DFT results

Calculations on Ta2AgO6 (P-1) (on the lattice of V2AgO6) with DFT (PBEsol) (remark: doubtful: a missing or small moment may come from starting with too little spin, or none) yield a power reflection coefficient at 589 nm of 18.04 %, a real part of the complex refractive index at 589 nm of 2.373 and an Im(ñ) at 589 nm of 0.453. With PBEsol+DMFT, we obtain for Al4NiCo3 (#156) a calculated energy band gap of 0.00 eV. With rVV10, we obtain for MoHgO4 (#15) (using the MnMoO4 cell parameters) a mean nearest-neighbour distance of 1.861 angstrom and a Hg-site bond length averaged over the 4 nearest neighbours of 2.291 angstrom. With DFT (PBEsol), we obtain for MoSbF6 (#148) a largest atomic spin magnetic moment of 2.529 μB. With MACE-MPA-0 (machine-learned potential), we obtain for CuCo2Zr3 (#123) a mean atomic volume of 16.7 Å3/atom. Calculations on Al4NiCo2Ir (#166) with DFT (r2SCAN) yield a length of lattice vector a of 4.098 angstrom, a cell length c of 20.09 angstrom, a crystal density of 8.125 g/cm^3 and a mean nearest-neighbour distance of 2.473 angstrom. Calculations on ZnPd (#59) with DFT (r2SCAN) yield a bulk elastic modulus of 140 GPa. Calculations on W2BiCuO8 (#1) (P = 5 GPa) with PET-MAD-S 1.6+D3(BJ) (machine-learned potential) yield a mean atomic volume of 12.3 Å3/atom. When W2BiCuO8 (P1) at ambient pressure is measured, the volume is 13.12 Å³/atom (diffraction). Calculations on Ni7Ta (#12) with EAM (force field) yield a Hill shear modulus of 84.07 GPa, a Hill Young's modulus EH of 220.5 GPa, a Poisson's ratio νH in the Hill approximation of 0.311, a polycrystalline longitudinal sound velocity of 5.340 km s⁻¹, a polycrystalline shear wave velocity of 2.794 km s⁻¹ and an elastic Debye temperature θD of 413.4 K. Calculations on ordered ZnTe0.5S0.25Se0.25 (#8) with DFT (PBEsol) yield a crystal density of 5.375 g/cm^3, a mean nearest-neighbour distance of 2.438 angstrom, a length of lattice vector a of 15.16 angstrom, a b of 4.096 angstrom, a cell length c of 7.055 angstrom and a conventional unit cell angle β of 117.7 deg. With mBJ, we obtain for Sr2Sc2O5 (P4/mmm) (-2% uniaxial strain along [100]) (remark: doubtful) a hole eff. mass (directional harmonic avg.) of 1.367 m₀. Calculations on SnAu2Ga2 (#156) with DFT (r2SCAN) (remark: doubtful) yield a DOS within ~0.2 eV of EF of 0.424 states/eV per atom.